1. Ge2Si (P-3m1), +1.5% (0001) biaxial strain: GFN1-xTB (tight binding) strain-induced change in total energy 4.708 meV/atom, average in-plane stress (tensile positive) 2.103 GPa
2. CaCoOS (Cmc21), +1.5% shear strain between [010] and [100]: vdW-DF-cx magnetic moment 0.00 μ_B/atom
3. Nb6CN5 (Amm2): optB88-vdW calculated band gap Eg 0.00 eV
4. lanthanum diselenide (Immm), +0.75% (010) biaxial strain: GGA-PBEsol strain-induced change in total energy 0.822 meV/atom, average in-plane stress (tensile positive) 0.614 GPa
5. chalcopyrite silver indium diselenide (I-42d), +0.5% (110) biaxial strain: AM05 volume per atom 27.7 Å³/atom [measured: unstrained AgInSe2 (I-42d): volume = 27.00 Å³/atom (diffraction)]
6. Pt5Cd (Cmmm): r²SCAN+rVV10 density of electronic states g(E) within roughly 0.2 eV on either side of the Fermi level 0.879 states/eV per atom
7. ScNbSe4 (C2/m): r²SCAN Se-site bond distance averaged over the first neighbor shell 2.626 angstrom
8. RbLiWO4 (I-4), uniaxial ε_[001] = -3.6%, ε⊥ = 0: PET-OMAD-S (machine-learned potential) (remark: without LO-TO splitting) highest phonon wavenumber at q = 0 (without LO–TO splitting) 939 1/cm